Be (P63/mmc) | revPBE+D3 | mean atomic volume 7.1 Å3/atom; vs experiment: volume 8.11 Å³/atom (diffraction)
K3CdB5O10 (P2_1/c) | r2SCAN+rVV10 (remark: it relaxed far from the starting structure) | mean atomic volume 13.1 Å3/atom; vs experiment: volume 13.75 Å³/atom (296 K, diffraction)
cubic perovskite TlMnCl3 (Pm-3m) | r2SCAN0 | polycrystalline shear modulus G 19.5 GPa | polycrystalline Young's modulus E 50.2 GPa | orientation-averaged Poisson's ratio 0.286 | elastic modulus C11 69.2 GPa | elastic modulus C12 24.1 GPa | elastic modulus C13 24.1 GPa
SrHI3O9 (P2_1/c) | optB86b-vdW | enthalpy of formation -0.98 eV/atom
pyrite-type ruthenium diselenide | BEEF-vdW | theoretical energy band gap 0.39 eV; vs experiment: optical gap 1.0 eV (pyrite, polycrystal)
rock-salt lithium fluoride | MS2 | longitudinal sound velocity 7.46 km/s | transverse sound velocity 4.51 km/s | T_D 741 K; vs experiment: longitudinal speed of sound 7.16 km/s, transverse speed of sound 4.31 km/s, Debye temperature 736 K (calorimetric)
L12 ScAl3 (Pm-3m) | r²SCAN | bulk modulus B 94 GPa; vs experiment: bulk modulus 91.5 GPa (L12 ordered cubic, 298 K)
ZrSnS3 (Pnma) | DFT-LDA | enthalpy of formation -1.17 eV/atom
AgAuTe4 (P2/c) | r2SCAN+D4 | lattice parameter a 8.947 Å | cell parameter along the b axis 4.545 Å | unit cell dimension c 10.210 Å | crystallographic angle β 123.99 deg; vs experiment: b = 4.478 Å (X-ray structure refinement, on the paper's own axes)
rock-salt ScN (Fm-3m) | PBE0 | theoretical energy band gap 1.55 eV; vs experiment: band gap 0.9 eV
hcp hafnium (P6_3/mmc) | optB86b-vdW | polycrystalline shear modulus G 55.7 GPa | polycrystalline Young's modulus E 144 GPa | orientation-averaged Poisson's ratio 0.290 | elastic modulus C11 189 GPa | elastic modulus C12 74.7 GPa | elastic modulus C13 74.2 GPa; vs experiment: shear modulus 54.2 GPa (hcp, 293 K), Young's modulus 138 GPa (hcp), Poisson's ratio 0.289 (hcp), C11 188.1 GPa (hexagonal, single crystal, 298 K), C12 77.2 GPa (α, hcp, single crystal, 298 K, adiabatic), C13 66 GPa (experimental value quoted from Landolt-Börnstein)
malayaite (CaSnSiO5) | r²SCAN | mean atomic volume 12.2 Å3/atom; vs experiment: volume 12.17 Å³/atom (diffraction)
orthorhombic perovskite terbium orthoferrite | B3LYP | enthalpy of formation -2.84 eV/atom; vs experiment: formation enthalpy -1372 kJ/mol (298.15 K, solid-state electrochemical cells and DSC)
argyrodite-type Ag8SiS6 (Pna2_1) | r2SCAN0 | enthalpy of formation -0.39 eV/atom
Ni2MnIn (Fm-3m) | vdW-DF2 | lattice parameter a 6.223 Å; vs experiment: a = 6.069 Å (cubic L2_1 austenite, powder, 300 K, XRD)
Sc5Sn3 (P6_3/mcm) | r2SCAN+D3 | magnetic moment 0.00 μ_B/atom
YB4 (P4/mbm) | B3LYP | lattice parameter a 7.112 Å | unit cell dimension c 4.038 Å; vs experiment: a = 7.086, c = 4.012 Å (tetragonal)
Sr2YNbO6 (P21/c) | B3LYP | ion-clamped dielectric constant 3.99
K2Au2SnS4 (P-1) | HSE | theoretical smallest valence-to-conduction band separation at the same k-point 3.10 eV
tephroite (manganese orthosilicate) | B3LYP | theoretical energy band gap 4.02 eV
vacancy-ordered double perovskite rubidium hexabromostannate (Fm-3m), cell and ions relaxed in r2SCAN+rVV10 | an optimally tuned hybrid with spin-orbit coupling | theoretical smallest valence-to-conduction band separation at the same k-point 3.51 eV
B20 RuGe (P2_13) | r2SCAN+D3 | mean atomic volume 14.1 Å3/atom
Ba3P3O10Cl (Pca2_1) | r2SCAN+D3 | enthalpy of formation -2.98 eV/atom
LiBO2 (P21/c) | vdW-DF2 | lattice parameter a 5.770 Å | cell parameter along the b axis 4.427 Å | unit cell dimension c 6.576 Å | crystallographic angle β 111.81 deg; vs experiment: a = 5.853, b = 4.346 Å (monoclinic, infinite BO2 chains, single crystal, P2_1/c setting, single-crystal XRD, on the paper's own axes)